## RbSnInBr6 (P312)
vdW-DF-cx results
volume: 37.8 Å³ per atom

## Br2ICl (C2/m), +3% biaxial strain in the (001) plane
rVV10 results
remark: doubtful: it relaxed to a cell whose proportions differ from the given one's by over 8%
volume: 33.1 Å³ per atom

## Ba2Pd (I4/mmm)
r2SCAN results
volume: 40.3 Å³ per atom

## NaRhTe2 (P-3m1)
r2SCAN results
volume: 25.1 Å³ per atom

## In3Al3NP5 (P3m1), +1% [1-100] uniaxial strain
r²SCAN+D4 results
volume: 21.2 Å³ per atom

## 2H graphite (carbon), -1% [1-100] uniaxial strain
r²SCAN+rVV10 results
volume: 8.6 Å³ per atom
experimental value: unstrained C (P63/mmc): volume = 8.82 Å³/atom (diffraction)

## Mg3CaO4 (Cmmm)
PET-MAD-S 1.6 (machine-learned potential) results
volume: 10.4 Å³ per atom

## CaSc2ZrO6 (R3), at p = 7.5 GPa
r2SCAN results
volume: 12.0 Å³ per atom

## Ba3Ti2S6 (I4/mmm), +0.5% biaxial strain parallel to (001)
r2SCAN results
remark: doubtful
volume: 26.0 Å³ per atom

## beta-MoB (Cmcm), +0.5% biaxial strain in the (010) plane
PBEsol results
volume: 10.2 Å³ per atom
experimental value: unstrained MoB (I41/amd): volume = 10.23 Å³/atom (diffraction)

## ZrAl3-type Pd3In (I4/mmm)
SOGGA results
volume: 15.5 Å³ per atom

## ScCu2Ga (P4/mmm)
rev-vdW-DF2 results
volume: 15.6 Å³ per atom
experimental value: ScCu2Ga (Fm-3m): volume = 14.59 Å³/atom (diffraction)

## LaCuSnS3 (P21/m), -1% biaxial strain in the (001) plane
vdW-DF-cx results
volume: 22.5 Å³ per atom

## CdGa4As4Te (R3m)
r²SCAN+D3(BJ)-ATM results
volume: 24.5 Å³ per atom

## CrF3 (R-3c)
HSE06 results
volume: 12.3 Å³ per atom

## Sc3AlN4 (I4/mmm)
vdW-DF-cx results
volume: 10.6 Å³ per atom